With hybrid DFT (HSE06), we obtain for tetragonal BaGaGeZn2 [I4mm, No. 107] a density of states within about 0.2 eV of the Fermi energy of 0.258 states/eV per atom, a Hill shear modulus of 42.46 GPa, an isotropic Young's modulus in the Voigt–Reuss–Hill (VRH) scheme of 100.8 GPa, an elastic stiffness coefficient c11 of 103.5 GPa, an elastic stiffness coefficient c12 of 23.72 GPa and an elastic stiffness coefficient c13 of 33.69 GPa. Calculations on rhombohedral BInPSb [R3m, No. 160] (-0.5% strain applied along the [0001] axis) with LDA+SOC yield a theoretical smallest direct gap of 0.449 eV. Calculations on Al2B3P4Sb [R3m] with r2SCAN+SOC yield an E_form of -0.2 eV atom⁻¹. With vdW-DF-cx, we obtain for orthorhombic ordered Ti0.5Hf0.5B [Amm2, No. 38] an E_form of -0.8 eV atom⁻¹. With DFT (PBEsol), we obtain for rhombohedral AgCl5Li4 [R3m, No. 160] (-1% strain applied along the [1-100] axis) a mean atomic volume of 21 Å³ per atom. With PET-OMat-S (machine-learned potential), we obtain for tetragonal Ag4Al2ScTi [P4/mmm, No. 123] a Hill shear modulus of 28.85 GPa, an isotropic Young's modulus in the Voigt–Reuss–Hill (VRH) scheme of 79.06 GPa, an elastic stiffness coefficient c11 of 167.4 GPa, an elastic stiffness coefficient c12 of 40.54 GPa, an elastic stiffness coefficient c13 of 95.89 GPa and an elastic stiffness coefficient c33 of 115.4 GPa. Calculations on cubic AlAuHf [F-43m, No. 216] with DFT (r2SCAN) yield an E_form of -0.6 eV atom⁻¹. Calculations on rhombohedral AsIn7N2P4 [R3m, No. 160] (-1.5% strain applied along the [11-20] axis) with PET-MAD-S 1.6 (machine-learned potential) (remark: without LO-TO splitting) yield a highest optical phonon frequency at Γ of 533 cm⁻¹. Calculations on AlB3N4 [P-4m2] (+1.2% biaxial strain in the (001) plane) with DFT (LDA) yield a mean atomic volume of 7 Å³ per atom. With hybrid DFT (HSE06), we obtain for monoclinic Ge4PbS2SnTe4 [Cm, No. 8] a mean atomic volume of 27 Å³ per atom. With DFT (r2SCAN), we obtain for tetragonal O6SbScSr2 [I4/m, No. 87] (-0.8% (110) biaxial strain) a mean atomic volume of 13 Å³ per atom. With DFT (r2SCAN), we obtain for trigonal GaN6Sc3Y2 [P3m1, No. 156] a hole conductivity effective mass (directional harmonic mean) of 0.378 m₀. With HSEsol, we obtain for cubic As4NiPd3Zn4 [P-43m, No. 215] a mean atomic volume of 16 Å³ per atom. As measured, MnPt (P4/mmm) has a band gap of 0 eV (metallic, no gap). Calculations on tetragonal MnPt [P4/mmm, No. 123] with hybrid DFT (HSE06) yield a theoretical band gap Eg of 0.0 eV. With WC, we obtain for LuPt [Cmcm] a density of states within about 0.2 eV of the Fermi energy of 0.625 states/eV per atom and a mean magnitude of the group velocity on the Fermi surface of 5.090 10⁵ m/s. Calculations on tetragonal Al4CuMo3 [P4/mmm, No. 123] with PET-OMAD-S (machine-learned potential) yield a wavenumber of the lowest-lying optical phonon at the Brillouin zone centre (negative if imaginary) of 100.6 cm⁻¹.